Calculated properties

compound  space group  method  calculated E_gap [eV]  lab value
SrV2O2F8  C2/m  DFT-HSE06  5.3  -
C4H10Cl2N10Zn  C2/c  r2SCAN+rVV10  4.7  -
OsY₃O₇  No. 20  DFT-HSE06  2.3  -
CaNiP2O7  P-1  DFT-HSE06  5.7  -
SrCaMnP₂O₈  No. 2  DFT-HSE06  5.5  -
CuPd₃Sc₄  No. 123  DFT-r2SCAN  0.0  -
MgZrWO6  P42nm  DFT-HSE06  3.9  -
ZrKCs₂F₆  No. 148  DFT-HSE06  1.9  -
VLiSi₂O₆  No. 15  DFT-HSE06  3.4  -
C11H21N3  Cc  DFT-HSE06  4.5  -
CrGaCu₂O₄  No. 164  DFT-HSE06  2.9  CuGa0.5Cr0.5O2 (alloy, rhombohedral delafossite, R-3m): band gap = 2.79 eV (film, 300 K, UV-Vis transmittance)
ZrPu₂Li₃S₆  No. 12  DFT-HSE06  0.0  -
ordered Mg₂RhGa₀.₅Al₀.₅  No. 187  DFT-r2SCAN  0.0  -
ScVAl  Imma  DFT-r2SCAN  0.0  -
Ba2SrCu2HgO6  P4/mmm  DFT-HSE06  1.6  -
ReSr₂NaN₄  No. 11  DFT-r2SCAN  2.5  -
ScPdTeO₆  No. 102  DFT-HSE06  0.5  -
Ba₃GeO₅  No. 215  DFT-HSE06  3.9  -
Ag3GeF7  Cm  DFT-HSE06  2.6  -
CuYbRb₂Cl₆  No. 225  r2SCAN+rVV10  0.0  -
PaLi₄S₅  No. 87  DFT-r2SCAN  0.0  -
MnAgCa₂Cl₈  No. 10  DFT-HSE06  0.0  -
Cr2RhWO8  Cmmm  DFT-HSE06  1.2  -
Ce₃Si₂S₈I  No. 15  DFT-HSE06  3.5  band gap = 2.92 eV (monoclinic)
layered RhLiO₂  No. 166  GW (G₀W₀@r2SCAN)  3.1  -
BiYbCa₂Na₃Sb₂  No. 38  DFT-HSE06  1.1  -
C₁₄H₁₅ClO₂  No. 4  DFT-HSE06  4.9  -
AmOBr₃  No. 12  r2SCAN+rVV10  0.0  -
PaKSb₂  No. 166  DFT-HSE06  1.4  -
YMgInCl6  P-31c  DFT-HSE06  4.5  -
BiAu₄Mn  No. 123  DFT-HSE06  0.0  -
La₄Si₂O₇Se₃  No. 141  DFT-HSE06  3.3  -